Computed values

Crystal & Space group & System & Theory & Remark & Result & experimental value \\
\hline
Ru1 Ti3 W2 & P4/mmm, No. 123 & - & SevenNet-0 (machine-learned potential) & - & minimum optical phonon frequency ω_min at the Γ point (imaginary modes negative) 65.10 cm⁻¹ & - \\
Ni2 Zn3 Zr1 & P6/mmm, No. 191 & - & DFT-LDA & - & density of states N(E) averaged over approximately E_F ± 0.2 eV 0.648 states/eV per atom & - \\
F6 N1 O2 Os1 & Cmmm, No. 65 & at 6 GPa & CHGNet 0.3.0+D3(BJ) (machine-learned potential) & without LO-TO splitting & highest phonon wavenumber at q = 0 (without LO–TO splitting) 2388 cm⁻¹ & - \\
Hf3 S2 Se3 Te1 & P3m1, No. 156 & - & DFT (PBEsol) & - & density of states N(E) averaged over approximately E_F ± 0.2 eV 0.185 states/eV per atom & - \\
BeCd3ZnTe5 & R3m & - & r2SCAN meta-GGA & without LO-TO splitting & highest phonon wavenumber at q = 0 (without LO–TO splitting) 461 cm⁻¹ & - \\
Nb1 Ti3 & I4/mmm, No. 139 & - & PET-OMAD-S (machine-learned potential) & doubtful: it relaxed to a cell whose proportions differ from the given one's by over 8% & volume per atom 16.8 A^3/atom & - \\
Li2PbF6 & P-31m & - & r2SCAN+rVV10 & - & electron effective mass 0.86 m0 & - \\
Hf1 Nb5 & C2/m, No. 12 & - & DFT (PBEsol) & - & minimum optical phonon frequency ω_min at the Γ point (imaginary modes negative) 95.31 cm⁻¹ & - \\
Mn1 Rh2 & C2/m, No. 12 & - & r2SCAN meta-GGA & not the ground state & ΔE_f -0.23 eV/atom & - \\
As2 Cd1 & I4₁22, No. 98 & - & DFT (PBEsol) & - & orientation-averaged phonon thermal conductivity at 300 K 3.023 W/(m·K); 300 K lattice thermal conductivity (LTC) transverse to the c axis 2.239 W/(m·K); c-axis lattice thermal conductivity at 300 K 4.591 W/(m·K); κ_l,avg (300 K, no isotope scattering) 3.040 W/(m·K) & - \\
Mo1 Nb1 & Imma, No. 74 & - & r2SCAN meta-GGA & - & ΔE_f -0.12 eV/atom & - \\
chalcopyrite BeSiN₂ & I-42d, No. 122 & +1.5% biaxial strain in the (100) plane & DFT (PBEsol) & - & strain energy E_s 4.487 meV per atom; average in-plane normal stress (+ tensile, − compressive) 5.878 GPa & - \\
Ag2 Cs2 S4 Zr1 & C222, No. 21 & - & DFT (PBEsol) & - & volume per atom 27.9 A^3/atom & - \\
As1 Cu6 N1 & Fm-3m, No. 225 & - & r2SCAN meta-GGA & doubtful & ε_∞ (isotropic average) 9.361; isotropically averaged refractive index n(λ → ∞) 3.060 & - \\
Au1 Mg1 Pd2 & P4/mmm, No. 123 & - & DFT (PBEsol) & - & density of states N(E) averaged over approximately E_F ± 0.2 eV 0.591 states/eV per atom; mean magnitude of the group velocity on the Fermi surface 4.752 10⁵ m/s; G_H 53.55 GPa; VRH Young's modulus 143.4 GPa; elastic constant C11 190.0 GPa; elastic constant C12 114.9 GPa & - \\
MoO3-II & P21/m & +1.5% biaxial strain in the (001) plane & r2SCAN+rVV10 & - & unit-cell parameter a 3.964 Å; b-axis length 3.731 Å; c lattice constant 6.946 Å; crystal density 4.795 g/cm^3; mean nearest-neighbor separation 1.759 Å; distance from oxygen to the closest atom in its first coordination shell 1.671 Å & MoO3 (P21/m): a = 3.954, b = 3.687, c = 7.095 Å (on the paper's own axes); unstrained MoO3 (Pnma): density = 4.7 g/cm³ (given as relative density) \\